DD-r2SCANH with spin-orbit coupling run on cubic LiInO2 in Fd-3m finished: computed energy gap = 5.33 eV; vs experiment: LiInO2 (I41/amd): optical gap 4.0 eV (from a Tauc plot, at an unstated temperature, by diffuse reflectance, on a powder)
DFT (r2SCAN) run on In2SeS2 in I41/amd finished: computed energy gap = 0.91 eV
hybrid DFT (HSE06) run on trigonal LiReO4 in P3_121 finished: computed energy gap = 6.00 eV
hybrid DFT (HSE06) run on SiC2H4F4 in P-1 finished: computed energy gap = 6.48 eV
DFT (r2SCAN) run on orthorhombic CdIn2GeN4 in Pmn2_1 finished: computed energy gap = 0.67 eV
hybrid DFT (HSE06) run on In2AlN3 in Cmc21 finished: computed energy gap = 2.06 eV
DFT (r2SCAN) run on Ta16Ru7 in I4/mmm finished: computed energy gap = 0.00 eV
DFT (r2SCAN) run on cubic Ni3Rh3O8 in P4_332 finished: computed energy gap = 0.00 eV
r2SCAN+rVV10 run on rhombohedral CaPTe3 in R-3 finished: computed energy gap = 1.72 eV
hybrid DFT (HSE06) run on cubic Mg31SnO32 in Pm-3m finished: computed energy gap = 3.13 eV
hybrid DFT (HSE06) run on triclinic KMo2O4 in P-1 finished: computed energy gap = 0.65 eV
DFT (r2SCAN) run on Y4Th3OsGe2Si10 in Pm finished: computed energy gap = 0.00 eV
hybrid DFT (HSE06) run on monoclinic Ca8(OH)14Te·H2O in Cm finished: computed energy gap = 3.82 eV
r2SCAN+rVV10 run on Th13O14Te12 in P-3m1 finished: computed energy gap = 1.07 eV
hybrid DFT (HSE06) run on trigonal GdCu18In8Ga9O36 in P-3m1 finished: computed energy gap = 1.92 eV
DFT (r2SCAN) run on orthorhombic LiAlSi2N4 in Pmn2_1 finished: computed energy gap = 4.77 eV
r2SCANh run on cubic NiB32As32 in P-43m finished: computed energy gap = 1.74 eV
DFT (r2SCAN) run on orthorhombic KTiON in I2_12_12_1 finished: computed energy gap = 2.71 eV
hybrid DFT (HSE06) run on CuZn2GaTe4 in I-4 finished: computed energy gap = 1.48 eV
hybrid DFT (HSE06) run on CdGe2O5 in Pbam finished: computed energy gap = 3.74 eV
DFT (r2SCAN) run on SrIr3Te6 in P-31m finished: computed energy gap = 0.00 eV
DFT (r2SCAN) run on tetragonal TiWC in P4/nmm finished: computed energy gap = 0.00 eV
r2SCAN+rVV10 run on rock-salt BaO in Fm-3m, spin-unpolarized finished: computed energy gap = 2.27 eV; vs experiment: BaO (cubic, Fm-3m): band gap 3.8 eV (300 K)
hybrid DFT (HSE06) run on YIn15N16 in I-43m finished: computed energy gap = 0.81 eV